First-principles data

[PBEsol] PbZrO3 (P4mm): mean electronic relative permittivity = 6.202, long-wavelength refractive index (mean over directions) = 2.490, birefringence (extraordinary less ordinary index) = -0.073; vs experimental value: PbZrO3 (Pbam): electronic permittivity = 4.8, refractive index = 2.16 (at 589 nm, least principal value)
[PBEsol] rutile TiO2 (P4_2/mnm): mean electronic relative permittivity = 7.957, long-wavelength refractive index (mean over directions) = 2.821; vs experimental value: electronic permittivity = 7.37 (rutile, weighted mean over directions), refractive index = 2.616 (rutile, at 589 nm, lower of two principal indices)
[PBEsol] sulvanite-type Cu3TaS4: mean electronic relative permittivity = 6.394, long-wavelength refractive index (mean over directions) = 2.529, birefringence (extraordinary less ordinary index) = 0.000; vs experimental value: Cu3TaS4 (P-43m): refractive index = 2.45 (film, at 477 nm, optical interference fringes)
[PBE] InAlO3 (R32): mean electronic relative permittivity = 4.165, long-wavelength refractive index (mean over directions) = 2.041, birefringence (extraordinary less ordinary index) = -0.076
[PBE] ordered Cs0.5K0.5Ba2AsBr2 (Imm2) (remark: doubtful): mean electronic relative permittivity = 4.779
[PBE] Li2BiSbO6 (R3): mean electronic relative permittivity = 4.301, long-wavelength refractive index (mean over directions) = 2.074
[PBEsol] GaAlIn2O6 (R3): mean electronic relative permittivity = 4.441, long-wavelength refractive index (mean over directions) = 2.107, birefringence (extraordinary less ordinary index) = -0.061
[PBE] ordered MgHf0.5Zr0.5O3 (R3): mean electronic relative permittivity = 3.997, long-wavelength refractive index (mean over directions) = 1.999, birefringence (extraordinary less ordinary index) = -0.162
[PBEsol] chalcopyrite MgSiAs2 (I-42d) (remark: doubtful): mean electronic relative permittivity = 10.29, long-wavelength refractive index (mean over directions) = 3.208
[PBE] Mg2CdZnO4 (P3m1) (remark: doubtful): mean electronic relative permittivity = 4.358, long-wavelength refractive index (mean over directions) = 2.088
[PBEsol] thiogallate-type CdAl2S4: mean electronic relative permittivity = 5.276, long-wavelength refractive index (mean over directions) = 2.297, birefringence (extraordinary less ordinary index) = -0.026
[PBEsol] OsRu3P8 (C2/m) (remark: doubtful): mean electronic relative permittivity = 19.00, long-wavelength refractive index (mean over directions) = 4.359
[PBE] Ba2TiSnO6 (Fm-3m): mean electronic relative permittivity = 5.333, long-wavelength refractive index (mean over directions) = 2.309, birefringence (extraordinary less ordinary index) = 0.000
[r2SCAN] Mg2Cd2CaZnO6 (Cm): mean electronic relative permittivity = 3.771, long-wavelength refractive index (mean over directions) = 1.942
[PBEsol] ordered In0.6Ga0.2Al0.2P (Imm2) (remark: doubtful): mean electronic relative permittivity = 10.65, long-wavelength refractive index (mean over directions) = 3.264
[PBE+D3(BJ)] MoO3 (Ama2): mean electronic relative permittivity = 4.244, long-wavelength refractive index (mean over directions) = 2.060; vs experimental value: MoO3 (Pnma): electronic permittivity = 5.7, refractive index = 2.3
[r2SCAN] Ba3NBi (P6_3/mmc) (remark: doubtful): mean electronic relative permittivity = 9.652, long-wavelength refractive index (mean over directions) = 3.107
[r²SCAN+D3(BJ)-ATM] Na2SeO4 (Fddd): mean electronic relative permittivity = 2.391, long-wavelength refractive index (mean over directions) = 1.546; vs experimental value: refractive index = 1.506 (powder, at 589 nm, least principal value, grain immersion)
[r2SCAN] ordered Na0.5Li0.5TaO3 (R3): mean electronic relative permittivity = 3.680, long-wavelength refractive index (mean over directions) = 1.918, birefringence (extraordinary less ordinary index) = -0.322
[LDA] Ba4ICl7 (Pm): mean electronic relative permittivity = 3.714, long-wavelength refractive index (mean over directions) = 1.927
[PBEsol] ordered Cs0.5Rb0.5F (P4/mmm): mean electronic relative permittivity = 2.290, long-wavelength refractive index (mean over directions) = 1.513, birefringence (extraordinary less ordinary index) = -0.002
[r2SCAN] Cs2LiGaH4F2 (C2/m): mean electronic relative permittivity = 2.879, long-wavelength refractive index (mean over directions) = 1.697
[PBEsol] ordered Cs0.5Rb0.5ReN2F2 (C2) (remark: doubtful): mean electronic relative permittivity = 6.241
[PBE] Tl3AsSe3 (R3m) (remark: doubtful): mean electronic relative permittivity = 10.39, long-wavelength refractive index (mean over directions) = 3.223; vs experimental value: refractive index = 3.15 (single crystal, at 3390 nm, light polarisation listed as perpendicular, [100] acoustic wave)